crystal  space group  system  method  result  expt.
BaZn2Bi2  I4/mmm, tetragonal  -  MACE-MPA-0 (machine-learned potential)  elastic modulus C44 21.69 GPa; Poisson's ratio (Voigt–Reuss–Hill average) 0.368; longitudinal acoustic velocity (polycrystalline average) 2.583 km/s; transverse elastic wave velocity in the polycrystal 1.181 km/s; Debye temperature from elastic constants 128.8 K  -
Ni3Pd  I4/mmm, tetragonal  spins ferromagnetic  r²SCAN  net magnetic moment μ 0.66 Bohr magnetons per atom  Ni0.75Pd0.25 (alloy, Fm-3m): saturation moment per atom 0.59 μB
Sr4PbSe5  I4/mmm, tetragonal  -  SevenNet-l3i5 (machine-learned potential)  formation enthalpy -1.76 eV atom⁻¹  -
Mg2Fe3In  R-3m, rhombohedral  -  PBEsol+DMFT  largest long-lived d-shell local moment in the paramagnetic state 1.794 μB; maximum equal-time d-shell moment 2.318 μB; ratio of the quasiparticle effective mass to the band mass 4.630  -